orthorhombic Ag3Al4Cu3La2 (Amm2, no. 38), +1.6% uniaxial strain along [010], other dimensions held
functional: r²SCAN
mean nearest-neighbour distance: 2.714 Å
min. Ag–1NN distance: 2.669 Å
longest Ag–neighbour distance in the first coordination sphere: 3.247 Å

tetragonal BaLuMn2O5 (P4/nmm, no. 129)
functional: PBE+U
magnetic moment: 0.00 Bohr magnetons per atom

monoclinic ordered Si0.5Ge0.5 (Cm, no. 8)
functional: r²SCAN
atomic volume: 21.3 Å3/atom

ZrHfSiGe (Pmm2), on the lattice of ZrVSiGe
functional: LDA
electronic density of states near the Fermi level (within about 0.2 eV): 0.325 states/eV per atom

hexagonal Laves phase Os2Zr, +2.4% biaxial strain in the (0001) plane
functional: PBEsol
atomic volume: 16.9 Å3/atom
experimental value: unstrained Os2Zr (P63/mmc): volume = 16.57 Å³/atom (diffraction)

trigonal CoMnNi (P3m1, no. 156)
functional: PET-OMat-S (machine-learned potential)
Hill shear modulus: 104.2 GPa
Hill-averaged Young's modulus: 232.1 GPa
C11: 283.1 GPa
C12: 48.49 GPa
C13: -12.07 GPa
C33: 289.2 GPa

cubic CuNiPdZn (F-43m, no. 216)
functional: PBEsol
calculated band gap: 0.00 eV

trigonal CaMoO6Ti (P312, no. 149)
functional: PBE
atomic volume: 13.0 Å3/atom

MnAs (Pnma), -0.5% biaxial strain in the (001) plane
functional: LDA
electronic density of states near the Fermi level (within about 0.2 eV): 0.565 states/eV per atom
spin polarisation in the vicinity of the Fermi level: -21.88 %
largest atomic spin magnetic moment: 1.911 Bohr magnetons
experimental value: unstrained MnAs (NiAs type, P63/mmc): ordered moment = 3.4 μB (for Mn)

ordered NbSe0.5Te1.5, nanosheet, +1.6% uniaxial strain along a shortest lattice vector
functional: LDA
vacuum work function: 5.33 eV

Fe3Co5 (Pmm2), -0.8% biaxial strain in the (010) plane
functional: MEAM (force field)
atomic volume: 11.3 Å3/atom

hexagonal BN2Sc (P-6m2, no. 187)
functional: r2SCAN+rVV10
remark: doubtful: two programs disagree under rev-vdW-DF2
c: 6.704 Å

rhombohedral ordered Al1.5In0.5O3 (R3, no. 146)
functional: PBEsol
formation energy from the elements: -2.68 eV per atom

hexagonal ordered GaTe0.5Se0.5 (P63mc, no. 186)
functional: PET-OMAD-S+D3(BJ) (machine-learned potential)
remark: without LO-TO splitting
highest optical phonon frequency at Γ: 296 cm⁻¹

rhombohedral MoN5Ti4 (R-3m, no. 166), +1% biaxial strain in the (0001) plane
functional: PBE
strain perpendicular to the (0001) plane: -0.780 %

TiNbCo4 (F-43m), +2.4% biaxial strain in the (111) plane
functional: LDA
magnetic moment: 0.00 Bohr magnetons per atom